1. B2 cesium fluoride: HSE06@PBE calculated band gap 8.23 eV [lab value: CsF (Fm-3m): band gap 10.0 eV]
2. BaSrTi2O6 (BST50) (Pmm2): SevenNet-0 (machine-learned potential) formation energy -3.16 eV/atom
3. InGaO3 (R3c): PBEsol electron effective mass 0.18 m_e
4. CeLaZn4 (Imm2), biaxially strained by -0.75% in the (001) plane: PBEsol calculated band gap 0.00 eV
5. C1b MnPtSn: r2SCAN density of states within about 0.2 eV of the Fermi level 0.550 states/eV per atom, mean Fermi velocity 6.767 10⁵ m/s, spin polarisation near the Fermi level -22.76 %, largest spin moment on one atom 4.079 μB [lab value: ordered moment 3.52 μB (cubic half-Heusler, for Mn, 2 K, powder neutron diffraction)]
6. Sr2AlTaO6 (strontium aluminum tantalate) (C2/m), under uniaxial strain of +1.5% in the [010] direction: PBE volume 12.3 Å³/atom
7. In3GaSe4 (P3m1): PET-OMAD-S+D3(BJ) (machine-learned potential) bulk modulus 36 GPa
8. ZrNb3N4 (R-3m), under 2 GPa pressure: SCAN calculated band gap 0.00 eV
9. Sn2CGe (P63mc), -1% biaxial strain in the (0001) plane: LDA volume 20.5 Å³/atom
10. α-germanium telluride (R3m), ε_biax = -2.4% in the (10-10) plane, all other strains zero: PBEsol (remark: without LO-TO splitting) highest zone-center phonon 111 cm-1 [lab value: unstrained GeTe (rhombohedral, R3m): highest zone-centre phonon 122 cm⁻¹ (A1 mode, Raman)]
11. W4S7Se (Pm), biaxially strained by -1.6% in the (001) plane: PBE+D3(BJ) lattice constant a 5.399 Å, lattice constant b 3.118 Å, lattice constant c 12.30 Å, density 8.328 g/cm³, mean distance to the nearest neighbour 2.407 Å, shortest distance from W to its first shell of neighbours 2.392 Å
12. SbVS4 (P3m1), biaxially strained by -1% in the (0001) plane: PBE+D3(BJ) magnetic moment 0.17 μB/atom
13. 1T-niobium ditelluride (P-3m1), biaxially strained by -1.5% in the (0001) plane: vdW-DF-C09 calculated band gap 0.00 eV [lab value: unstrained NbTe2 (C2/m): band gap 0 eV (a metal, no gap)]
14. LaLuO2S (P3m1): LDA (VWN) calculated band gap 2.55 eV
15. rocksalt germanium monosulfide: PBE bulk modulus 64 GPa [lab value: GeS (alpha-SnS type, Pnma): bulk modulus 40.7 GPa]
16. Hg6Sn2Se7Te (Pm): LDA formation energy -0.23 eV/atom
17. BiSb (bismuth antimonide) (P4/mmm), starting from the Pm structure: WC density of states within about 0.2 eV of the Fermi level 0.579 states/eV per atom
18. SnZn2PAs (P4mm): PET-OMat-S (machine-learned potential) lowest optical phonon at the zone centre (negative if imaginary) 32.41 cm⁻¹
19. Sc2GaN3 (P-3m1), biaxially strained by +0.5% in the (0001) plane: PBEsol strain normal to the (0001) plane -0.243 %
20. K2Ge2PSb (P3m1): PBE volume 29.5 Å³/atom
21. Fe2SeTe (P3m1): revPBE (remark: doubtful: it includes the strain energy of another functional's geometry) formation energy 0.13 eV/atom
22. beta-Ge3N4 (P63/m): LDA (remark: doubtful: it includes the strain energy of another functional's geometry) formation energy -0.38 eV/atom [lab value: Ge3N4 (phase not stated): formation enthalpy -15.7 kcal/mol (298 K)]
23. ScAlN2 (P4/mmm), under 3 GPa pressure: PBE0 calculated band gap 2.54 eV
24. CdCl2 (cadmium chloride) (R-3m), +1.5% [1-100] uniaxial strain, lateral dimensions fixed: LAK calculated band gap 4.26 eV [lab value: unstrained CdCl2 (R-3m): band gap 6.4 eV (single crystal, near-normal-incidence reflectance)]
25. WMoTe4 (Pmmn), +1.5% uniaxial strain along [001]: rVV10 longest distance from Mo to its first shell of neighbours 2.781 Å, mean transverse strain -0.325 %
26. AgInOSe (Pmm2): PBE+D3(BJ) volume 24.8 Å³/atom
27. Ge3SiO8 (Cmmm), biaxially strained by +3% in the (001) plane: HSE06@PBE calculated band gap 3.85 eV
28. Ta2O5 (tantala) (Cmmm), under uniaxial strain of +1.5% in the [100] direction: PBE (remark: doubtful) electron effective mass 0.41 m_e
29. Fe5Co2MnNi2 (P4/mmm): MEAM (force field) volume 11.7 Å³/atom
30. Bi2Se3, sheet, +3% biaxial strain in its plane: LDA energy relative to the unstrained cell 13.22 meV/atom, mean in-plane stress, positive in tension 2.378 N/m
31. CuH4CoO4 (P-1): HSE06 largest spin moment on one atom 2.634 μB
32. B1 barium telluride, under uniaxial strain of -1.5% in the [111] direction: B3PW91 calculated band gap 2.37 eV